First-principles data

We ran r2SCAN+D3(BJ) on ilmenite-type MgGeO₃ in R-3, rhombohedral (-2% [0001] uniaxial strain) and found that its lowest optical phonon frequency at Γ (imaginary shown as negative) is 211.2 cm^-1, its relative permittivity εr (electronic contribution, averaged over directions) is 3.378, its zero-frequency electronic refractive index (directional average) is 1.838 and its ne − no is -0.091. In the lab, unstrained MgGeO3 (phase not stated) shows a refractive index of 1.755 (at 589 nm, middle principal value). When K2H6PbO6 in R-3 is calculated with r²SCAN, the average volume per atom is 10.9 Å³ per atom. When orthorhombic rubidium lithium bromide RbLiBr₂ in Immm, orthorhombic is calculated with r2SCAN+SOC, the ΔEf is -1.95 eV atom⁻¹. We ran GGA-PBEsol on monoclinic magnesium hafnium tantalum nitride Mg₂HfTaN₄ in P2/m, monoclinic and found that its average volume per atom is 10.7 Å³ per atom. We ran r2SCAN+rVV10 on tetragonal silver zinc lead telluride Ag₂ZnPbTe₄ in I-42m, tetragonal and found that its DOS near EF (about ±0.2 eV) is 0.314 states/eV per atom. We ran GFN1-xTB (tight binding) on trigonal HfPt₄Se₉Te in P3m1, trigonal (remark: doubtful: it relaxed to a cell whose proportions differ from the given one's by over 8%) and found that its average volume per atom is 20.0 Å³ per atom. We ran r²SCAN on trigonal cadmium mercury zinc sulfide CdHg₂ZnS₄ in P3m1, trigonal and found that its conduction-band effective mass is 0.08 mₑ. We ran r²SCAN on tetragonal LaTi₂Ga₂ intermetallic in I4/mmm, tetragonal and found that its DOS near EF (about ±0.2 eV) is 0.779 states/eV per atom, its spin polarization near EF is 7.20 % and its highest spin magnetic moment among all atomic sites is 0.961 μ_B. When orthorhombic magnesium zinc oxide MgZnO₂ in Pmn2₁, orthorhombic is calculated with RS-DDH, the calculated lowest direct bandgap is 4.600 eV. In the lab, MgZnO2 (alloy, P63mc) shows a band gap of 4.5 eV (film). When trigonal Zn₆S₃SeTe₂ in P3m1, trigonal is calculated with GGA-PBEsol (remark: without LO-TO splitting), the highest optical phonon frequency at Γ is 328 cm^-1. We ran GGA-PBEsol on tetragonal magnesium copper gallium telluride Mg₂CuGaTe₄ in I-42m, tetragonal and found that its Debye temperature from elastic wave velocities is 198.1 K. We ran PET-MAD-S 1.6+D3(BJ) (machine-learned potential) on cubic rubidium tantalum fluoride RbTaF₆ in Fm-3m, cubic (+2% [111] uniaxial strain) and found that its average volume per atom is 25.9 Å³ per atom.